Calculated properties

SevenNet-l3i5 (machine-learned potential) predicts that rhombohedral PtNi₂Al₄ in No. 166 has an enthalpy of formation of -0.56 eV atom⁻¹.
HSE06 gives double perovskite Ca₂MnWO₆ a net spin moment of 0.50 μ_B/atom.
optB88-vdW predicts that trigonal Pb₄CGe₃ in No. 156 has an enthalpy of formation of 0.57 eV atom⁻¹.
r2SCAN predicts that tetragonal CsLi₂Br₃ in No. 115 (remark: doubtful) has a direction-averaged hole mass mh (harmonic mean) of 1.798 m_e.
PBEsol gives cubic CoPTe in No. 198 a wavenumber of the lowest-lying optical phonon at the Brillouin zone centre (negative if imaginary) of 116.7 1/cm and a birefringence n∥ − n⊥ relative to the optic axis of 0.000.
HSE06 predicts that tetragonal Cd₂OSe in No. 122 has a theoretical minimum direct band gap of 0.859 eV.
r2SCAN predicts that tetragonal CaLaCo₄Ge₄ in No. 123 has a compression modulus of 110 GPa.
PBEsol+D3(BJ) gives orthorhombic MgZnS₂ in No. 26 (-3.6% uniaxial strain along [010]) a theoretical Eg of 2.61 eV.
WC predicts that TaCoAl in P-62m has a density of states within about 0.2 eV of the Fermi energy of 0.509 states/eV per atom.
r2SCAN gives orthorhombic NbIr in No. 62 a V/N of 16.1 Å^3/atom. Experimentally, NbIr (P4/mmm) has a volume of 15.66 Å³/atom (diffraction).
WC predicts that cubic Hf₂Co₆C in No. 225 (remark: doubtful: the run may have ended in a false, metastable or unconverged electronic or spin state) has a net spin moment of 0.00 μ_B/atom.
N12 gives Zr3CrSe6 in R-3 a net spin moment of 0.24 μ_B/atom.
PBEsol predicts that tetragonal EuCu₂Si₂ in No. 139 (at 16 GPa) has a density of states within about 0.2 eV of the Fermi energy of 1.154 states/eV per atom, a spin polarization near the Fermi level of 75.79 % and a highest spin moment of any atom of 6.340 μ_B.
rev-vdW-DF2 gives trigonal Ti₅Ag₃Ga₂ in No. 156 a net spin moment of 0.07 μ_B/atom.
rev-vdW-DF2 gives tetragonal Mg₂Cd₅ZnO₈ in No. 99 a V/N of 14.0 Å^3/atom.
r2SCAN gives tetragonal Ta₅NbSi₄ in No. 83 an enthalpy of formation of -0.60 eV atom⁻¹.